PET-OMat-S (machine-learned potential) gives Ga2AlAsSb2 (P3m1) a polycrystalline shear modulus in the Voigt-Reuss-Hill approximation of 29.84 GPa, an E_VRH of 74.41 GPa, an elastic constant C11 of 92.28 GPa, an elastic constant C12 of 29.69 GPa, an elastic constant C13 of 23.43 GPa and an elastic constant C33 of 103.5 GPa. DFT (PBE) gives the (110) surface of zinc-blende AlP (F-43m) (15.5 Å film) a surface energy per unit area of 0.9 J/m2. rev-vdW-DF2 predicts that a neutral H interstitial defect in boron nitride (Fmm2) (under +0.75% of biaxial strain in the (010) plane, 24-atom cell) has a largest displacement of a host atom of 0.331 angstrom. DFT (PBEsol) predicts that delafossite CuScO2 (R-3m) has a calculated maximum gap around the Fermi energy of 2.165 eV and a calculated energy of the lowest unoccupied state relative to the highest occupied state of 2.165 eV. In experiments on CuScO2 (R-3m), the optical gap is 3.88 eV (3-layer polytype, powder, UV-vis absorption spectra). HSE06@PBE predicts that zinc blende Si₀.₅Ge₀.₅(110) surface (F-43m) (11.8 Å film, hydrogen-capped) has a calculated minimum direct energy gap of 1.564 eV. PW91 predicts that hexagonal VBaSe₃ (P6₃/mmc) has a density of states N(E) averaged over approximately E_F ± 0.4 eV of 0.686 states/eV per atom, an electron spin polarization in an energy window around E_F of 60.48 % and a largest atomic spin magnetic moment of 1.015 μB. DFT (PBEsol) predicts that Ti₄CN₃(010) surface (C2/m) (7.5 Å film) has an average nearest-neighbor distance of 2.022 angstrom, a slab thickness between the outermost nuclei of 6.070 angstrom and a shortest interatomic contact of 1.965 angstrom. RPBE predicts that MoTaN₂ (P-3m1) (remark: doubtful: it includes the strain energy of another functional's geometry) has a formation enthalpy of -0.5 eV per atom. DFT-LDA gives a freestanding sheet of BiSbS₃ (R3m) (3 layers) an energy of cleavage of 0.3 J/m2. HSE06@PBE predicts that a sheet of BiSbSeTe2 (P21/m) (1 layer) has a conduction band minimum below the vacuum level of 4.2 eV. PET-OMat-S (machine-learned potential) predicts that NiRuGe₂ (P4/mmm) has a wavenumber of the lowest-lying optical phonon at the Brillouin zone centre (negative if imaginary) of 99.62 1/cm. LAK predicts that rhombohedral yttrium oxide fluoride(0001) surface (R-3m) (18.8 Å film) has a valence band maximum below the vacuum level of 6.7 eV. optB86b-vdW predicts that SnHfS₄ (Imma) (remark: doubtful: it includes the strain energy of another functional's geometry) has a formation enthalpy of -1.1 eV per atom. revPBE gives Al₂V₃TiC₂(11-20) surface (P3m1) (7.3 Å film) a density of states N(E) averaged over approximately E_F ± 0.2 eV of 0.656 states/eV per atom. rev-vdW-DF2 gives P incorporated on the Se sublattice (site 1 of 5) in SnSSe (P3m1) (6.67% P) (remark: doubtful: the moment doesn't fit the electron count, so bands are partly filled on this k-mesh) a calculated maximum gap around the Fermi energy of 0.258 eV and a calculated energy of the lowest unoccupied state relative to the highest occupied state of 0.000 eV. As measured, SnSSe (alloy, P-3m1) has a band gap of 1.59 eV (nanostructure, diffuse reflectance). PET-OMat-S (machine-learned potential) predicts that Ni₃Pt₃Fe₂ (Pmm2) has a bulk modulus K of 144 GPa. HSE06@PBE predicts that a freestanding sheet of ordered GaTe₀.₅Se₀.₅ (P3m1) (1 layer) (remark: doubtful) has a valence band maximum below the vacuum level of 5.4 eV. PET-MAD-S 1.6 (machine-learned potential) gives ordered ThSi₀.₅Ge₀.₅(010) surface (Pmc2₁) (11.7 Å film) a surface energy per unit area of 1.4 J/m2. PBE0@PBE gives α-cristobalite silicon(IV) oxide(100) surface (5.0 Å film) a valence band maximum below the vacuum level of 10.3 eV. In experiments on SiO2 (amorphous), the ionisation energy is 9.4 eV. EAM (force field) gives NiPdCoFe (Pmmm) a polycrystalline shear modulus in the Voigt-Reuss-Hill approximation of 52.63 GPa, an E_VRH of 141.9 GPa and a ν_H of 0.348. DFT (PBE) gives cubic BaSnO3 (Pm-3m) a calculated maximum gap around the Fermi energy of 0.440 eV and a calculated energy of the lowest unoccupied state relative to the highest occupied state of 0.440 eV. As measured, it has a band gap of 2.95 eV (cubic perovskite, single crystal, optical transmission). PET-OMat-S (machine-learned potential) gives Al incorporated on the Si sublattice (site 5 of 9) in ordered Ge₀.₄₃₇₅Si₀.₅₆₂₅ (Pm) (1 in 18) a substitution energy of 0.4 eV. PET-OMat-S (machine-learned potential) gives the (010) surface of Fe2Ni3Al5 (C2/m) (5.9 Å film) a surface energy per unit area of 1.8 J/m2. r2SCAN+rVV10 predicts that a freestanding sheet of alpha-tin(II) oxide (2 layers) has an energy of cleavage of 0.5 J/m2.